First-principles data

| Crystal | Space group | System | experiment | Theory | Result |
|---|---|---|---|---|---|
| CuAsTe | C2/c | temperature: 300 | - | r²SCAN+rVV10 | lattice thermal conductivity along c at 300 K by the Boltzmann equation in r2SCAN 1.15 W/(m K) |
| InNbCs4P4 | I222 | temperature: 300 | - | r2SCAN | lattice thermal conductivity along c at 300 K by the Boltzmann equation in r2SCAN 0.95 W/(m K) |
| ZnAl2GeAs4 | I-42m | temperature: 300 | - | r2SCAN | lattice thermal conductivity along c at 300 K by the Boltzmann equation in r2SCAN 28.85 W/(m K) |
| Pd2BeS3 | P-4m2 | temperature: 300 | - | r2SCAN | lattice thermal conductivity along c at 300 K by the Boltzmann equation in r2SCAN 9.18 W/(m K); rise in the lattice thermal conductivity in r2SCAN at 300 K with one isotope of each element 9.4 % |
| AlSbO4 | Cmmm | temperature: 300 | - | r2SCAN | lattice thermal conductivity along c at 300 K by the Boltzmann equation in r2SCAN 58.74 W/(m K); ratio of the lattice thermal conductivity to the linear expansion at 300 K in r2SCAN 9.94 MW/m |
| BePo | P63mc | temperature: 300 | - | r2SCAN | lattice thermal conductivity along c at 300 K by the Boltzmann equation in r2SCAN 35.10 W/(m K) |
| ordered In0.5Ga0.5S | Pmn21 | temperature: 300 | - | r²SCAN+rVV10 | lattice thermal conductivity along c at 300 K by the Boltzmann equation in r2SCAN 7.88 W/(m K) |
| AlBeSiO3N | P21/m | temperature: 300, grain: 20 | - | r2SCAN | lattice thermal conductivity along c at 300 K by the Boltzmann equation in r2SCAN 56.09 W/(m K) |
| Cd4Sb3As | P21 | temperature: 300 | - | r²SCAN+rVV10 | lattice thermal conductivity along c at 300 K by the Boltzmann equation in r2SCAN 0.84 W/(m K) |
| ordered In0.5Ga0.5Te | R3m | temperature: 300 | - | r²SCAN+rVV10 | lattice thermal conductivity along c at 300 K by the Boltzmann equation in r2SCAN 1.25 W/(m K) |
| VO5As | C2 | temperature: 300 | - | r2SCAN | lattice thermal conductivity along c at 300 K by the Boltzmann equation in r2SCAN 6.87 W/(m K) |
| Rh2ZnO4 | Fd-3m | temperature: 300 | - | r2SCAN | lattice thermal conductivity along c at 300 K by the Boltzmann equation in r2SCAN 52.62 W/(m K) |
| rhombohedral WLaN3 | - | temperature: 300 | - | r2SCAN | lattice thermal conductivity along c at 300 K by the Boltzmann equation in r2SCAN 6.86 W/(m K) |
| ordered GeSe0.5S0.5 | R3m | temperature: 300 | - | r²SCAN+rVV10 | lattice thermal conductivity along c at 300 K by the Boltzmann equation in r2SCAN 1.20 W/(m K) |
| MgTe2 | Pnnm | temperature: 300 | - | r2SCAN | lattice thermal conductivity along c at 300 K by the Boltzmann equation in r2SCAN 5.02 W/(m K) |
| rutile ZnF2 | - | temperature: 300 | - | r2SCAN | lattice thermal conductivity along c at 300 K by the Boltzmann equation in r2SCAN 9.19 W/(m K) |
| Co2CaO4 | Pnma | temperature: 300 | - | r²SCAN+rVV10 | lattice thermal conductivity along c at 300 K by the Boltzmann equation in r2SCAN 22.77 W/(m K) |
| Sc2TeO6 | P42/mnm | temperature: 300 | - | r2SCAN | lattice thermal conductivity along c at 300 K by the Boltzmann equation in r2SCAN 18.67 W/(m K); rise in the lattice thermal conductivity in r2SCAN at 300 K with one isotope of each element 1.5 % |
| PbCs2Si | I41/a | temperature: 300 | - | r2SCAN | lattice thermal conductivity along c at 300 K by the Boltzmann equation in r2SCAN 0.20 W/(m K) |
| Ga4Zn3N6 | Pnnm | temperature: 300 | - | r2SCAN | lattice thermal conductivity along c at 300 K by the Boltzmann equation in r2SCAN 55.24 W/(m K) |
| Zn2SnSiAs4 | I-42m | temperature: 300 | - | r²SCAN+rVV10 | lattice thermal conductivity along c at 300 K by the Boltzmann equation in r2SCAN 15.37 W/(m K) |
| CuBeAlO3 | P3m1 | temperature: 300, grain: 20 | - | r2SCAN | lattice thermal conductivity along c at 300 K by the Boltzmann equation in r2SCAN 55.21 W/(m K) |
| kesterite-type ZnCu2SiTe4 | - | temperature: 300 | - | r2SCAN | lattice thermal conductivity along c at 300 K by the Boltzmann equation in r2SCAN 7.49 W/(m K) |
| ZrInS3 | P-3m1 | temperature: 300 | - | r²SCAN+rVV10 | lattice thermal conductivity along c at 300 K by the Boltzmann equation in r2SCAN 0.87 W/(m K) |
| TaHfBaKO6 | F-43m | temperature: 300, grain: 20 | - | r2SCAN | lattice thermal conductivity along c at 300 K by the Boltzmann equation in r2SCAN 9.48 W/(m K) |
| AlAuZn2Te4 | I-42m | temperature: 300 | - | r2SCAN | lattice thermal conductivity along c at 300 K by the Boltzmann equation in r2SCAN 1.14 W/(m K) |
| thortveitite-type Y2Si2O7 | - | temperature: 300 | thermal conductivity = 5.4 W/(m K) (295 K) | r2SCAN | lattice thermal conductivity along c at 300 K by the Boltzmann equation in r2SCAN 8.28 W/(m K); ratio of the lattice thermal conductivity to the linear expansion at 300 K in r2SCAN 4.82 MW/m |
| Cu3VTe4 | P-43m | temperature: 300 | - | r2SCAN | lattice thermal conductivity along c at 300 K by the Boltzmann equation in r2SCAN 6.45 W/(m K) |
| Ga2CdHg3Mg2Cu2Te10 | C2 | temperature: 300 | - | r2SCAN | lattice thermal conductivity along c at 300 K by the Boltzmann equation in r2SCAN 0.99 W/(m K) |
| La2RbCsSi2O8 | P21 | temperature: 300 | - | r2SCAN | lattice thermal conductivity along c at 300 K by the Boltzmann equation in r2SCAN 1.13 W/(m K) |
| Li3Sr2NbP4 | P-3m1 | temperature: 300 | - | r2SCAN | lattice thermal conductivity along c at 300 K by the Boltzmann equation in r2SCAN 4.11 W/(m K) |
| Al3YO6 | C2/m | temperature: 300, grain: 20 | - | r2SCAN | lattice thermal conductivity along c at 300 K by the Boltzmann equation in r2SCAN 14.04 W/(m K) |